Calculated properties

We ran OFR2 on In4AsP3 (space group Pm-3m, #221) (uniaxial strain ∥ [110]: +1%) and found that its V/N is 21.1 Å^3/atom. We ran optPBE-vdW on ZrTi4HfN6 (space group P3m1) and found that its V/N is 10.5 Å^3/atom. In the lab, unstrained Sr2VO4 (I4/mmm) shows a volume of 13.22 Å³/atom (diffraction). We ran r2SCAN+D3(BJ)-ATM on alpha-Sr2VO4 (space group I4/mmm) (+0.8% biaxial strain in the (100) plane) and found that its V/N is 13.1 Å^3/atom. When Au3Sr2Ge (space group R-3m, #166) (-1.5% (0001) biaxial strain) is calculated with DFT-r2SCAN, the V/N is 22.3 Å^3/atom. When AuRb2CsF4 (space group Imm2, #44) is calculated with DFT-r2SCAN, the V/N is 22.0 Å^3/atom. When Zn3PbTe4 (space group R3m, #160) is calculated with DFT-PBEsol, the V/N is 31.5 Å^3/atom. We ran DFT-PBEsol on In4NPAs2 (space group P3m1, #156) (-1.5% (10-10) biaxial strain) and found that its V/N is 23.7 Å^3/atom. When SnGe2STe2 (space group P3m1, #156) is calculated with DFT-PBEsol, the V/N is 25.5 Å^3/atom. We ran DFT-PBEsol on SnPtAgLi (space group F-43m, #216) and found that its V/N is 16.3 Å^3/atom. We ran DFT-PBEsol on AuMg2Eu (space group Cmcm, #63) and found that its V/N is 23.8 Å^3/atom. We ran DFT-HSE06 on TiRuAl2 (space group F-43m) and found that its V/N is 14.1 Å^3/atom. When Al3P2As (space group Imm2) is calculated with PET-OMAD-S (machine-learned potential), the V/N is 21.2 Å^3/atom.